DFT results

When Ge2Ni2PdPtSi2 (space group Pm) is calculated with PET-OMat-S (machine-learned potential), the V/N is 14 Å³/atom.
When HfO6PbSnSr (space group Pmmm) (at 6 gigapascals) is calculated with PBE, the V/N is 14 Å³/atom.
We ran PBE+U on the thallium cobalt oxide TlCoO2 (space group Pna2_1) and found that its V/N is 16 Å³/atom.
We ran PW91 on the indium gallium aluminum nitride In2GaAl3N6 (space group P3m1) and found that its V/N is 10 Å³/atom.
We ran SevenNet-0 (machine-learned potential) on CuOSSb (space group R3m) (at 8 gigapascals) and found that its V/N is 16 Å³/atom.
When ordered Hg0.2Zn0.8S (space group I-4m2) is calculated with MACE-MPA-0 (machine-learned potential), the V/N is 21 Å³/atom.
When unstrained CsPbBr3 (Pm-3m) is measured, the volume is 40.45 Å³/atom (diffraction). We ran AM05 on cubic CsPbBr3 (space group Pm-3m) (+1% biaxial strain in the (111) plane) and found that its V/N is 42 Å³/atom.
Experimentally, unstrained PtSb (P63/mmc) has a volume of 20.10 Å³/atom (diffraction). When stumpflite (PtSb) (+2% (0001) biaxial strain) is calculated with PBE, the V/N is 22 Å³/atom.